triclinic BaSr2TeSeS (space group P1), superlattice with 1/1 periodicity | DFT-PBEsol | calculated E$_{g}$: 1.73 eV
VRu3 (space group Pm-3m) | RPA@r2SCAN | formation energy from the elements: -0.10 eV atom⁻¹
CdTiO3 (space group R3c) | DFT-PBEsol | atomic volume: 11.2 A^3/atom [lab value: CdTiO3 (Pna21): volume = 11.03 Å³/atom (diffraction)]
NbIr$_{3}$ (space group P6$_{3}$/mmc, hexagonal) | DFT-r2SCAN | atomic volume: 14.8 A^3/atom [lab value: NbIr3 (Pm-3m): volume = 14.75 Å³/atom (diffraction)]
ordered Sn$_{0.5}$Ge$_{0.5}$S$_{2}$ (space group I$\bar{4}$, tetragonal), superlattice period 1 + 1 | MACE-MPA-0 (machine-learned potential) | θ$_{D}$^el: 202.3 K
CrMnAsP (space group Pm), 1 + 1 superlattice | SevenNet-0 (machine-learned potential) | formation energy from the elements: -0.44 eV atom⁻¹
AgAlSe$_{2}$ (silver aluminum selenide) (space group Pmn2$_{1}$, orthorhombic) | DFT-HSE06 | calculated E$_{g}$: 0.77 eV [lab value: AgAlSe2 (I-42d): band gap = 2.55 eV]
MgAl$_{2}$Se$_{4}$ (space group I$\bar{4}$, tetragonal) | DFT-r2SCAN | atomic volume: 25.5 A^3/atom